formula & space group & case & method & remark & result & experiment \\
\hline
CsAuSe & Cmcm, orthorhombic & [100] axis strained uniaxially by +2.4% & MACE-MPA-0 (machine-learned potential) & - & volume per atom 39.8 A^3/atom & unstrained CsAuSe (Cmcm): volume 35.34 Å³/atom (diffraction) \\
Mg2FeB6 & C2/m & - & MACE-MPA-0 (machine-learned potential) & - & lowest Γ-point phonon frequency excluding acoustic modes (imaginary reported as negative) 134.6 cm-1 & - \\
HfNbZr2O8 & I-42m & - & GGA-PBE & doubtful & near-Fermi-level density of states (DOS, window half-width ≈ 0.4 eV) 0.339 states/eV per atom & - \\
Cu2NiSn & Amm2, orthorhombic & [100] axis strained uniaxially by +2.25% & r²SCAN & - & theoretical band-gap energy 0.00 eV & - \\
A15 Mo3Ga & Pm-3n, cubic & - & r²SCAN & - & volume per atom 15.1 A^3/atom & volume 15.11 Å³/atom (300 K, diffraction) \\
GaAl2N3 & P-3m1 & +2.4% biaxial strain in the (10-10) plane & LDA & - & E(ε) − E(0) 17.78 meV atom⁻¹; avg. in-plane stress (+ = tension) 13.33 GPa & - \\
SnTeO4 & Cmmm, orthorhombic & - & SevenNet-0 (machine-learned potential) & - & formation energy -1.27 eV per atom & - \\
platinum ditelluride & P-3m1, trigonal & at 3 GPa & LDA & - & volume per atom 23.0 A^3/atom & PtTe2 (P-3m1) at ambient pressure: volume 24.43 Å³/atom (diffraction) \\
Mn2CoPtNi4 & Pmm2, orthorhombic & - & PET-OMat-S (machine-learned potential) & - & volume per atom 11.9 A^3/atom & - \\
K2NiF4-type distrontium ruthenate & - & - & MACE-MPA-0 (machine-learned potential) & - & volume per atom 14.1 A^3/atom & volume 13.63 Å³/atom (295 K, diffraction) \\
FeCoNi2 & F-43m, cubic & - & GGA-PBE & - & volume per atom 11.2 A^3/atom & - \\
LiCo6P4 & P-6m2, hexagonal & - & WC & doubtful: it includes the strain energy of another functional's geometry & formation energy -0.72 eV per atom & - \\